DFT results

Q: What does DFT (PBEsol) give for AgCuAu2Sn2 (Immm)?
A: The DOS within ~0.2 eV of E_F is 0.359 states/eV per atom.

Q: What does PBE+U give for Ag₅MnO₄ (silver manganese oxide) (Pmn2₁)?
A: The volume is 15.4 A^3/atom.

Task: estimate the DFT (r2SCAN) result for TaNb₃VN₅ (tantalum niobium vanadium nitride) (Cm) (-3.6% biaxial strain in the (001) plane, other dimensions held).
Answer: mean NN distance 2.109 Å, shortest center-to-vertex distance in the Nb coordination polyhedron 2.106 Å and distance from niobium to the furthest atom in its first coordination sphere 2.259 Å

Q: What does PET-OMAD-S (machine-learned potential) give for pyrite-type PdAs₂?
A: The G_H is 55.04 GPa, the E_Hill is 143.1 GPa, the elastic modulus C11 is 214.9 GPa, the elastic modulus C12 is 71.16 GPa, the elastic modulus C44 is 45.99 GPa and the Poisson's ratio (Voigt–Reuss–Hill average) is 0.300.

Task: estimate the HSE06@PBE result for MgLu2O4 (I4/mmm) (at 6 GPa).
Answer: calculated energy gap 5.25 eV

Task: estimate the PBE+D3(BJ) result for NaInBr₄ (sodium indium bromide) (P3m1) (remark: without LO-TO splitting).
Answer: highest phonon wavenumber at q = 0 (without LO–TO splitting) 179 cm⁻¹

Q: What does PET-OMAD-S (machine-learned potential) give for an isolated sheet of TaMoS₄ (tantalum molybdenum sulfide)?
A: The E_f is -1.05 eV per atom.

Task: estimate the PET-OMat-S (machine-learned potential) result for VNbTe₅ (vanadium niobium telluride) (Amm2) (remark: without LO-TO splitting).
Answer: highest phonon wavenumber at q = 0 (without LO–TO splitting) 231 cm⁻¹

Task: estimate the PET-OMAD-S (machine-learned potential) result for Mo₄AlC₃ (molybdenum aluminum carbide) (P6₃/mmc) (-1.5% uniaxial strain along [11-20]).
Answer: strain energy 1.776 meV per atom and σ (uniaxial, tension positive) -3.175 GPa

Task: estimate the DFT (PBE) result for AgCrSe2 (R3m) (+1% biaxial strain in the (0001) plane, other dimensions held) (remark: without LO-TO splitting).
Answer: highest phonon wavenumber at q = 0 (without LO–TO splitting) 258 cm⁻¹
In experiments on unstrained AgCrSe2 (R3m), the highest zone-centre phonon is 263.7 cm⁻¹ (single crystal, in the basal plane, 14 K, infrared reflectivity).

Q: What does DFT (PBE) give for Ta₄C₅ (tantalum carbide) (I4/m) (-2% biaxial strain in the (001) plane)?
A: The volume is 11.7 A^3/atom.

Task: estimate the DFT (PBEsol) result for YAlO₃ (yttrium aluminum oxide) (R32) (+2.4% uniaxial strain along [1-100]).
Answer: strain energy 4.339 meV per atom and σ (uniaxial, tension positive) 5.072 GPa

Q: What does PET-OMat-S (machine-learned potential) give for Mn₂Fe₃Ni₃ intermetallic (Pmm2)?
A: The lowest Γ-point phonon frequency excluding acoustic modes (imaginary reported as negative) is 105.4 cm⁻¹.

Q: What does DFT (r2SCAN) give for LiSc₂Ga₂ intermetallic (P4/mbm) (+2.4% biaxial strain in the (100) plane, other dimensions held)?
A: The strain energy is 10.59 meV per atom and the average in-plane stress (tensile positive) is 3.504 GPa.

Q: What does MEAM (force field) give for bcc Ni?
A: The volume is 10.9 A^3/atom.
Experimentally, Ni (Fm-3m) has a volume of 10.94 Å³/atom (293 K, diffraction).

Q: What does hybrid DFT (HSE06) give for ordered Ge₀.₄Sn₀.₆O₂ (Cmmm)?
A: The calculated minimum direct band gap is 2.446 eV.

Task: estimate the DFT (PBE) result for Hg (C2/m) (remark: doubtful).
Answer: volume 30.4 A^3/atom
When Hg (P21/c) is measured, the volume is 45.13 Å³/atom (diffraction).

Q: What does HSE06@PBE give for ordered ZnSn₀.₅Ge₀.₅O₃ (R3) (+1.5% uniaxial strain along [0001])?
A: The calculated energy gap is 3.14 eV.

Q: What does SevenNet-l3i5 (machine-learned potential) give for CaCu5-type YNi₅?
A: The volume is 13.6 A^3/atom.
In experiments on it, the volume is 13.58 Å³/atom (diffraction).

Q: What does Stillinger-Weber (force field) give for an isolated sheet of MoTe₂ (molybdenum telluride) (-0.8% uniaxial strain in its plane, at right angles to a shortest lattice vector) (remark: without LO-TO splitting)?
A: The highest phonon wavenumber at q = 0 (without LO–TO splitting) is 331 cm⁻¹.

Task: estimate the MACE-MPA-0+D3(BJ) (machine-learned potential) result for AgBiAsI (R3m).
Answer: G_H 8.49 GPa, E_Hill 23.75 GPa, elastic modulus C11 58.91 GPa, elastic modulus C12 29.73 GPa, elastic modulus C13 31.63 GPa and elastic modulus C33 47.87 GPa

Q: What does PET-OMat-S (machine-learned potential) give for Sc2Ru3Fe3C2 (P-4m2)?
A: The K_0 is 167 GPa.

Task: estimate the DFT (r2SCAN) result for Hf2V (P-3m1).
Answer: DOS within ~0.2 eV of E_F 0.875 states/eV per atom

Q: What does DFT (PBE) give for Ta2Nb3C2N3 (Amm2) (+2% biaxial strain in the (001) plane, other dimensions held)?
A: The DOS within ~0.2 eV of E_F is 0.526 states/eV per atom, the strain energy is 19.94 meV per atom and the average in-plane stress (tensile positive) is 14.17 GPa.

Q: What does DFT (r2SCAN) give for WZrS₃Se (P3m1)?
A: The DOS within ~0.2 eV of E_F is 0.263 states/eV per atom.

Q: What does r2SCAN+D3(BJ)-ATM give for ordered BaSe₀.₇₅S₁.₂₅ (P1) (remark: doubtful: it includes the strain energy of another functional's geometry)?
A: The E_f is -1.71 eV per atom.

Task: estimate the rev-vdW-DF2 result for HfN (hafnium nitride) (P6₃/mmc).
Answer: volume 11.9 A^3/atom
Experimentally, HfN (Fm-3m) has a volume of 11.53 Å³/atom (diffraction).

Q: What does GW (G0W0@PBE) give for ZnSiN₂ (P3m1) (+3.6% biaxial strain in the (0001) plane)?
A: The calculated energy gap is 1.18 eV.

Q: What does DFT (PBE) give for Ni4GeSi3 (R3) (remark: doubtful: it includes the strain energy of another functional's geometry)?
A: The E_f is -0.32 eV per atom.

Q: What does PET-MAD-S 1.6 (machine-learned potential) give for Pb2CaTa3O9 (P4/mmm) (-0.5% biaxial strain in the (001) plane)?
A: The volume is 13.1 A^3/atom.

Task: estimate the PBE0 result for ordered Sc₀.₅In₀.₅N (P3m1).
Answer: calculated energy gap 3.00 eV

Task: estimate the DFT (PBE) result for Mo₃Cr₃Si₂ (molybdenum chromium silicide) (R32) (+3% uniaxial strain along [0001]).
Answer: volume 13.4 A^3/atom